Computed values

formula; space group; case; method; remark; highest phonon wavenumber at q = 0 (without LO–TO splitting) [cm^-1]; experiment
SnZrO₄; I4₁/amd, No. 141; -; WC; without LO-TO splitting; 811; -
NiPt₅; P4/mmm, No. 123; -; HSE; "doubtful; without LO-TO splitting"; 235; -
wurtzite gallium arsenide; -; (112̄0)-plane biaxial strain: -1.5%; GFN1-xTB (tight binding); without LO-TO splitting; 225; GaAs (P63mc): highest zone-centre phonon 267 cm⁻¹ (nanostructure, Raman scattering at room temperature)
PtSnZrS₆; P3m1, No. 156; -; rVV10; without LO-TO splitting; 339; -
ordered In₀.₅Ga₀.₂₅Al₀.₂₅P; P3m1, No. 156; -; PBEsol+SOC; without LO-TO splitting; 432; -
SnCaSi₂O₇; C2, No. 5; -; GGA-PBEsol; without LO-TO splitting; 1005; -
TcBa₂H₇; Cm, No. 8; -; r²SCAN; without LO-TO splitting; 1953; -
WTiGeSi₃; C2, No. 5; -; GGA-PBEsol; without LO-TO splitting; 428; -
ZrSe₅; Cmcm, No. 63; -2.4% axial strain in the [001] direction; r²SCAN+D3(BJ); without LO-TO splitting; 308; -
InAuBa; P6̄m2, No. 187; fixed BaPdIn cell; HSE; without LO-TO splitting; 151; -
Ag₄Au₃; Immm, No. 71; +1.2% axial strain in the [010] direction; MACE-MPA-0 (machine-learned potential); without LO-TO splitting; 134; -
Cd2Sn3O8; C2/m; at 3 GPa; r²SCAN; without LO-TO splitting; 662; -
CoRu₂Hf₃; P4/mmm, No. 123; -; r²SCAN; without LO-TO splitting; 215; -
Mo3WO12; P1; -; GGA-PBEsol; without LO-TO splitting; 1029; -
PtSnHfSe₆; R3, No. 146; -; HSE06+D3(BJ); without LO-TO splitting; 242; -
ZnSb2S; R3m; -; rVV10; without LO-TO splitting; 262; -